trigonal scandium gallium nitride (Sc₂GaN₃) (P3̄m1), (0001) plane strained biaxially by -0.75% by PBE => calculated smallest valence-to-conduction band gap at the same k-point 1.945 eV
tetragonal lithium silver oxide (LiAgO) (I4/mmm), initial structure: I4̄m2 by LDA => calculated smallest valence-to-conduction band gap at the same k-point 1.655 eV
orthorhombic ordered Zn₀.₇₅Cd₀.₂₅S₀.₇₅Se₀.₂₅ (Amm2) by HSE06 => calculated smallest valence-to-conduction band gap at the same k-point 2.085 eV
rhombohedral ordered AgTa₀.₅Nb₀.₅O₃ (R3) by HSE06@PBE => calculated smallest valence-to-conduction band gap at the same k-point 3.743 eV
rhombohedral magnesium lanthanum tantalum oxide (Mg₂LaTaO₆) (R3̄) by HSE06@PBE => calculated smallest valence-to-conduction band gap at the same k-point 6.132 eV
monoclinic niobium oxide (Nb₂O₅) (P2₁/m), -1.2% [100] uniaxial strain by GLLB-SC => calculated smallest valence-to-conduction band gap at the same k-point 4.987 eV; vs expt.: unstrained Nb2O5 (orthorhombic, Pbam): band gap 3.5 eV
trigonal ordered ZnS₀.₅Se₀.₅ (P3m1), external pressure of 0.5 GPa by HSE06 => calculated smallest valence-to-conduction band gap at the same k-point 2.765 eV
tetragonal ordered Rb₀.₅K₀.₅MgF₃ (P4/mmm), ε_biax = -2.4% in the (001) plane, all other strains zero by HSE06@PBE => calculated smallest valence-to-conduction band gap at the same k-point 10.16 eV
orthorhombic ordered Hf₀.₂₅Zr₀.₅Ti₀.₂₅O₂ (Cmmm), (001) plane strained biaxially by -2% by HSE06 => calculated smallest valence-to-conduction band gap at the same k-point 4.209 eV
ZrGeSi4N8 (Pm) by PBE0@PBE => calculated smallest valence-to-conduction band gap at the same k-point 4.722 eV
ScInAl2O6 (R3), +2% biaxial strain in the (11-20) plane, other dimensions held by HSE06 => calculated smallest valence-to-conduction band gap at the same k-point 5.141 eV
tetragonal cesium sodium lanthanum chloride (Cs₂NaLaCl₆) (P4/mmm), external pressure of 4 GPa by LDA => calculated smallest valence-to-conduction band gap at the same k-point 3.525 eV
monoclinic ordered Ga₀.₂₅Al₀.₇₅N (Cm) by HSE06@PBE => calculated smallest valence-to-conduction band gap at the same k-point 4.853 eV; vs expt.: Ga0.25Al0.75N (alloy, P63mc): band gap 5.2 eV (film, doped, 295 K, photoluminescence)
2H-MoTe₂ (P6₃/mmc) by GLLB-SC => calculated smallest valence-to-conduction band gap at the same k-point 1.367 eV; vs expt.: smallest direct gap 1.03 eV (room-temperature photoluminescence)
rhombohedral ordered In₀.₅Ga₀.₅AlO₃ (R3), +1.6% [0001] uniaxial strain by PW91 => calculated smallest valence-to-conduction band gap at the same k-point 2.988 eV
hexagonal LaYH₆O₆ (P6̄), lattice parameters set to YInH₆O₆ values by HSE06 => calculated smallest valence-to-conduction band gap at the same k-point 5.767 eV
Mg3CTe (Pm-3m), -1.2% biaxial strain in the (001) plane by GW (G0W0 from PBE) => calculated smallest valence-to-conduction band gap at the same k-point 1.055 eV
GeBi2Te4, sheet by PBE => calculated smallest valence-to-conduction band gap at the same k-point 0.603 eV
tetragonal indium aluminum antimonide (In₂AlSb₃) (I4̄m2) by PBEsol => calculated smallest valence-to-conduction band gap at the same k-point 0.185 eV
monoclinic ordered MoS₀.₇₅Se₀.₇₅Te₀.₅ (Pm) by LDA => calculated smallest valence-to-conduction band gap at the same k-point 1.053 eV
trigonal K₂BaMgP₂O₈ (P3̄m1), ε_biax = -1.5% in the (0001) plane, all other strains zero by r2SCAN => calculated smallest valence-to-conduction band gap at the same k-point 6.617 eV
arsenopyrite-type RuSbS, +1.5% [010] uniaxial strain by HSE06@PBE => calculated smallest valence-to-conduction band gap at the same k-point 1.788 eV
Al2B4N5Sb (Cm) by r2SCAN (remark: doubtful: the gap is so narrow that the bands may be crossed or inverted) => calculated smallest valence-to-conduction band gap at the same k-point 0.144 eV
AlAsO4 (I-4), -3% uniaxial strain along [001] by HSE06@PBE => calculated smallest valence-to-conduction band gap at the same k-point 6.418 eV
GeSi3 (Cm), +2% uniaxial strain along [001] by SCAN => calculated smallest valence-to-conduction band gap at the same k-point 0.597 eV
cotunnite HfO₂ by SCAN => calculated smallest valence-to-conduction band gap at the same k-point 3.852 eV; vs expt.: HfO2 (phase not stated): smallest direct gap 5.9 eV
LuYAl2O6 (Fm-3m) by PBE => calculated smallest valence-to-conduction band gap at the same k-point 3.062 eV
tetragonal ordered BaZr₀.₅Ti₀.₅O₃ (P4/mmm), (001) plane strained biaxially by -2.4% by HSE06 => calculated smallest valence-to-conduction band gap at the same k-point 3.862 eV
YAlO3 (Imma) by LAK => calculated smallest valence-to-conduction band gap at the same k-point 5.143 eV
trigonal WSSe (P3̄m1), (0001) plane strained biaxially by -1.5% by GLLB-SC => calculated smallest valence-to-conduction band gap at the same k-point 2.233 eV; vs expt.: WSSe (alloy, P63/mmc): optical gap 1.77 eV (1 layer, micro-photoluminescence peak)
2H-AgAlO₂, (0001) plane strained biaxially by +0.5% by HSE06@PBE => calculated smallest valence-to-conduction band gap at the same k-point 4.307 eV
monoclinic ordered GaTe₀.₂₅Se₀.₅S₀.₂₅ (Cm) by HSE06@PBE => calculated smallest valence-to-conduction band gap at the same k-point 1.274 eV